- kolbeckite (ScPO4·2H2O): DFT (r2SCAN) formation energy -2.1 eV per atom; vs observed: formation enthalpy -2421 kJ/mol for ScPO4(H2O)2 (298 K)
- monoclinic Nb3Te4 [C2/m, monoclinic]: DFT (r2SCAN) shear modulus 43.1 GPa, Young's modulus 107 GPa, Poisson ratio 0.24, density 7.52 g/cm³, hydrostatic bulk modulus 67.8 GPa, universal anisotropy index 0.39; vs observed: Nb3Te4 (P63/m): bulk modulus 70 GPa (synchrotron powder X-ray diffraction in a diamond anvil cell)
- rhombohedral BaLa(BO3)2 [R-3, rhombohedral]: DFT (r2SCAN) mean Bader charge (Ba) 1.69 e, mean Bader charge (La) 2.28 e, mean Bader charge (B) 2.41 e, mean Bader charge (O) -1.46 e
- triclinic Cu2AlCl6 [P-1, triclinic]: r²SCAN+U+rVV10 volume 24 Å³ per atom